GW (G₀W₀@PBE) gives zincblende GaAs (F-43m) (at 6 GPa) a computed minimum direct band gap of 1.647 eV. Experimentally, GaAs (sphalerite, F-43m) at ambient pressure has a band gap of 1.42 eV (298 K). PET-OMAD-S (machine-learned potential) predicts that CsCl-type CsI (Pm-3m) has a mean atomic volume of 45.6 Å³/atom. In experiments on it, the volume is 47.62 Å³/atom (diffraction). SCAN gives half-Heusler LiInGe a mean atomic volume of 20.8 Å³/atom. DFT (PBEsol) predicts that scheelite-type NaO4I (I41/a) has a bulk modulus of 31 GPa. DFT (PBEsol) gives β-HgS (at 1 GPa) a mean atomic volume of 25.1 Å³/atom. Experiment gives HgS (F-43m) at ambient pressure a volume of 25.05 Å³/atom (diffraction). PBEsol+D3(BJ) gives wurtzite ZnS an electron effective mass of 0.18 mₑ. When it is measured, the electron mass is 0.28 m_e (experimental value quoted from Madelung's 1992 compilation). DFT (PBEsol) gives cubic ReO3 (Pm-3m) an avg. Fermi velocity vF of 8.795 10⁵ m/s, a Drude ħω_p (rms average over x, y and z) of 5.811 eV and an orientation-averaged ρλ product of 13.03 10⁻¹⁶ Ω m². When it is measured, the plasma energy is 5.5 eV (by Drude analysis of optical data, on a bulk sample). PET-OMat-S (machine-learned potential) predicts that gamma-TiCu (P4/nmm) (+3% biaxial strain in the (001) plane) has a mean atomic volume of 14.8 Å³/atom. Experimentally, unstrained TiCu (P4/nmm) has a volume of 14.22 Å³/atom (diffraction). DFT (PBE) gives L12 Pt3Cu (Pm-3m) (remark: doubtful) an average DOS within approximately ±0.2 eV of the Fermi level of 0.868 states/eV per atom. DFT (PBEsol) gives cristobalite-type BAsO4 (at 3 GPa) (remark: doubtful) a direction-averaged hole mass mh (harmonic mean) of 2.344 mₑ. r2SCAN meta-GGA predicts that NaSbN2 (R-3m) has a computed minimum direct band gap of 2.518 eV. WC gives Al3PAs2 (P3m1) (-2% biaxial strain parallel to (10-10)) an electron effective mass of 0.31 mₑ.